Simulation summary

SevenNet-l3i5 (machine-learned potential) run on titanium molybdenum nitride Ti2MoN3 in Immm, #71 (remark: without LO-TO splitting) finished: top optical phonon = 497 cm⁻¹
PET-OMAD-S (machine-learned potential) run on CuSbS2 (copper antimony disulfide) in C2/c, #15 (remark: without LO-TO splitting) finished: top optical phonon = 350 cm⁻¹ [lab value: CuSbS2 (chalcostibite, Pnma): highest zone-centre phonon 335 cm⁻¹ (film, Raman)]
MEAM (force field) run on ZrGa2-type TiAl2, uniaxially strained by +0.75% along [001] (remark: without LO-TO splitting) finished: top optical phonon = 373 cm⁻¹
DFT (LDA) run on Ga2NP in P3m1, #156 (remark: without LO-TO splitting) finished: top optical phonon = 574 cm⁻¹
DFT-r2SCAN run on gallium aluminum nitride Ga5AlN6 in P3m1, #156, (10-10) biaxial strain, ε = -2.4% (remark: without LO-TO splitting) finished: top optical phonon = 830 cm⁻¹
DFT-PBEsol run on AlW in Cmmm (remark: without LO-TO splitting) finished: top optical phonon = 356 cm⁻¹
PET-MAD-S 1.6 (machine-learned potential) run on half-Heusler TiPtGe in F-43m, #216, (111) biaxial strain, ε = -0.5% (remark: without LO-TO splitting) finished: top optical phonon = 253 cm⁻¹
PET-OMAD-S (machine-learned potential) run on InB2Sb3 in P3m1, #156 (remark: without LO-TO splitting) finished: top optical phonon = 609 cm⁻¹
SevenNet-0+D3(BJ) (machine-learned potential) run on scandium aluminum nitride Sc6AlN7 in Immm, #71 (remark: without LO-TO splitting) finished: top optical phonon = 711 cm⁻¹
PET-OMAD-S (machine-learned potential) run on TaNb2C3 in Immm, +1% biaxial strain in the (001) plane (remark: without LO-TO splitting) finished: top optical phonon = 635 cm⁻¹
PET-OMAD-S (machine-learned potential) run on niobium molybdenum nitride NbMoN2 in P-3m1, #164 (remark: without LO-TO splitting) finished: top optical phonon = 594 cm⁻¹
MACE-MPA-0 (machine-learned potential) run on BaSrRu2O6 in P4/mmm (remark: without LO-TO splitting) finished: top optical phonon = 594 cm⁻¹
PET-OMat-S (machine-learned potential) run on Ni3Pd in P-3m1 (remark: without LO-TO splitting) finished: top optical phonon = 287 cm⁻¹
SevenNet-l3i5 (machine-learned potential) run on cubic ZrO2 in Fm-3m (remark: without LO-TO splitting) finished: top optical phonon = 547 cm⁻¹ [lab value: ZrO2 (monoclinic, P21/c): highest zone-centre phonon 753 cm⁻¹ (powder, Raman spectroscopy)]
PET-OMat-S (machine-learned potential) run on PbZnS2 in R-3m (remark: without LO-TO splitting) finished: top optical phonon = 255 cm⁻¹
DFT (LDA) run on trigonal selenium in P3121, #152, ε_biax = +3% in the (0001) plane, all other strains zero (remark: doubtful: it relaxed to a cell whose proportions differ from the given one's by over 8%; without LO-TO splitting) finished: top optical phonon = 200 cm⁻¹ [lab value: unstrained Se (trigonal, P3121): highest zone-centre phonon 237 cm⁻¹ (A1 Raman)]